Simulation summary

DFT (LDA) predicts that VSn$_{2}$SSe$_{5}$ (space group P3m1, no. 156) has a DOS within ~0.2 eV of E$_{F}$ of 0.389 states/eV per atom, a spin polarization P close to the Fermi level of 69.10 % and a maximum local spin moment of 1.366 μB.
DFT (r2SCAN) gives In$_{3}$Ga$_{4}$P$_{6}$As (space group Cm, no. 8) an enthalpy of formation of -0.4 eV atom⁻¹.
N12-SX predicts that SnI4 (space group I-42m) has a calculated smallest direct gap of 2.697 eV. When SnI4 (Pa-3) is measured, the optical gap is 2.6 eV (film, UV-vis absorption).
hybrid DFT (HSE06) predicts that Ag4Hg2Sn2SeS3Te4 (space group Cm) has a calculated smallest direct gap of 0.297 eV.